First-principles data

Formula & Space group & System & Functional & Remark & Result & experiment \\
\hline
Cd$_6$SSe$_3$Te$_2$ & Pm & Bi atom occupying a Te lattice site (site 1 of 2), 1 of 8 replaced & r2SCAN+D3(BJ) & - & total spin magnetic moment of the cell 1 μ_B; max. atomic spin moment m$_s$ 0.230 μ_B & - \\
NbVC & C2/m & - & optPBE-vdW & - & density of electronic states g(E) within roughly 0.4 eV on either side of the Fermi level 0.624 states/eV per atom & - \\
SrMgCu$_2$ & P6$_3$/mmc & neutral Cu vacancy, supercell size: 32 atoms, reference: pure elements & GGA-PBEsol & doubtful & formation enthalpy 0.4 eV & - \\
TiRuO$_4$(001) surface & P2$_1$/c & 7.3 Å slab & r²SCAN & - & density of electronic states g(E) within roughly 0.2 eV on either side of the Fermi level 0.417 states/eV per atom & - \\
NaAcPb2S4 & I-4m2, no. 119 & - & HSE & - & calculated electronic band gap 1.7 eV & - \\
V$_3$Ir & Fm$\bar{3}$m & - & HSE & - & density of electronic states g(E) within roughly 0.2 eV on either side of the Fermi level 0.284 states/eV per atom; average Fermi velocity 3.260 10⁵ m/s & - \\
Hf$_2$CoAu(010) surface & P2$_1$/m & 6.2 Å slab & HSE & - & density of electronic states g(E) within roughly 0.2 eV on either side of the Fermi level 0.595 states/eV per atom & - \\
Sc$_2$Se$_3$(001) surface & Fddd & 17.1 Å slab & r²SCAN & - & E$_{vac}$ − E$_{VBM}$ 5.5 eV & - \\
CaPdGa$_{11}$ & P$\bar{1}$ & neutral Ga vacancy (10-fold site), 26 atoms/cell & r2SCAN+SOC & - & density of electronic states g(E) within roughly 0.4 eV on either side of the Fermi level 0.328 states/eV per atom & - \\
La$_2$AgZn$_4$Ge$_3$ & C222 & In atom occupying a Ge lattice site (4-fold site), 1 of 9 replaced & MACE-MPA-0 (machine-learned potential) & - & substitutional energy 0.0 eV & - \\
CeIr$_2$Sn$_2$ & P4/nmm & - & HSE & - & magnetic moment per atom 0.2 Bohr magnetons per atom & - \\
LaRh$_6$Sn$_4$ & P$\bar{6}$m2 & In atom occupying a Sn lattice site (6-fold site), 12.5% In substitution & r²SCAN & - & a-axis length 7.555 Å; lattice parameter c 4.100 Å; avg. dopant–NN distance (6 neighbors) 2.708 Å; relative change in volume per atom 0.085 % & - \\
Sc3Ir2Zn & P4/mmm & - & r2SCAN+D3(BJ)-ATM & doubtful & density of electronic states g(E) within roughly 0.2 eV on either side of the Fermi level 0.274 states/eV per atom & - \\
Ba2LaRuO6 & Fm-3m & - & SOGGA & not the ground state & max. atomic spin moment m$_s$ 1.944 μ_B & Ba2LaRuO6 (P-1): ordered moment 1.96 μB (powder, for Ru, neutron diffraction) \\
TaRu$_2$RhAl$_2$ & P4mm & neutral Rh vacancy (site 1 of 2), supercell size: 48 atoms, reference: pure elements & r²SCAN & - & formation enthalpy 2.8 eV & - \\
Ag$_2$Ga$_3$Al$_6$ & R$\bar{3}$m & - & r²SCAN & - & a-axis length 2.928 Å; lattice parameter c 73.23 Å & - \\